Computed values

LuO3Y (R32) / r2SCAN / volume: 14.1 Å³/atom
Br2ISc (P63/mmc) / PBEsol / formation energy: -1.34 eV/atom
LaNb2Ru3 (P4/mmm) / SevenNet-0 (machine-learned potential) / elastic constant C44: 3.42 GPa / Poisson's ratio (Hill average): 0.460 / longitudinal speed of sound in a polycrystal: 4.390 km/s / transverse speed of sound in a polycrystal: 1.198 km/s / elastic Debye temperature: 155.2 K
AlF6Rh (R-3) / LDA (remark: doubtful: it includes the strain energy of another functional's geometry) / energy of mixing from RhF3 and AlF3 in the R-3c structure: 54.80 meV/atom
Ag3As11 (Cm), (001) in-plane biaxial strain of +1% / MACE-MPA-0 (machine-learned potential) (remark: doubtful: a label or description may not fit the structure that was computed) / mean in-plane stress, positive in tension: 0.538 GPa
theta-TaN (P-6m2) / HSE06 / lowest optical phonon at the zone centre (negative if imaginary): 545.0 cm⁻¹
CuGeTa (P63/mmc) / PET-OMat-S (machine-learned potential) (remark: without LO-TO splitting) / highest zone-center phonon frequency: 249 cm-1
H2HfSe (R3m) / PBEsol (remark: doubtful) / hole mass (harmonic mean over directions): 0.599 m_e
TaNbS2Se2 (P3m1) / r2SCAN+rVV10 / formation energy: -1.09 eV/atom
MgPb3SnTe5 (R3m) / PBEsol / density: 7.408 g/cm³ / mean distance to the nearest neighbour: 3.126 Å / lattice constant a: 4.460 Å / lattice constant c: 54.74 Å / mean distance from the Mg site to its 6 nearest neighbours: 3.014 Å
L12 TaRh3 (Pm-3m), +4.5% shear strain between [110] and [001] / PET-OMat-S (machine-learned potential) / energy relative to the unstrained cell: 17.67 meV/atom / shear stress: 8.519 GPa
Mg2SeTe (P3m1) / B1WC / theoretical band gap: 2.62 eV
Co3Mo (Pm-3m) / PBEsol / net magnetic moment: 0.11 μB/atom
La2OS2 (P4/nmm) / rVV10 (remark: doubtful: the gap is so narrow that the bands may be crossed or inverted) / theoretical smallest direct gap: 0.069 eV
Al3N2P (P3m1) / HSE06 / lowest optical phonon at the zone centre (negative if imaginary): 126.2 cm⁻¹
ZrPdSi2 (R-3m) / PBEsol / resistivity times mean free path, ρλ (mean over directions): 21.74 10⁻¹⁶ Ω m² / resistivity times mean free path, ρλ (in the basal plane): 23.19 10⁻¹⁶ Ω m² / resistivity times mean free path, ρλ (along c): 19.32 10⁻¹⁶ Ω m² / Poisson's ratio (Hill average): 0.334 / longitudinal speed of sound in a polycrystal: 5.881 km/s / transverse speed of sound in a polycrystal: 2.934 km/s
cubic I6Rb2Te / HSE06 / theoretical band gap: 1.98 eV; vs experimental value: I6Rb2Te (P4/mnc): optical gap = 1.46 eV (300 K, diffuse reflectance)
Ge2STe (Cm), (100) in-plane biaxial strain of +1% / PBEsol / lowest optical phonon at the zone centre (negative if imaginary): 41.80 cm⁻¹
layered LiNbO2 / PBEsol / volume: 9.4 Å³/atom; vs experimental value: volume = 9.66 Å³/atom (diffraction)
Ba2CuZn (R3m) / vdW-DF (remark: without LO-TO splitting) / highest zone-center phonon frequency: 147 cm-1
CuAl2-type NiTa2 / r2SCAN+SOC / volume: 15.4 Å³/atom; vs experimental value: volume = 15.55 Å³/atom (diffraction)
K3In2Cl5 (I4/mmm) / r2SCAN / theoretical band gap: 2.23 eV
AlIn4P3Sb2 (Imm2), P = 6 GPa / SevenNet-0 (machine-learned potential) / lowest optical phonon at the zone centre (negative if imaginary): 24.22 cm⁻¹
Al3As2P (I-4m2) / HSE06 / theoretical smallest direct gap: 2.538 eV / hole mass (harmonic mean over directions): 0.284 m_e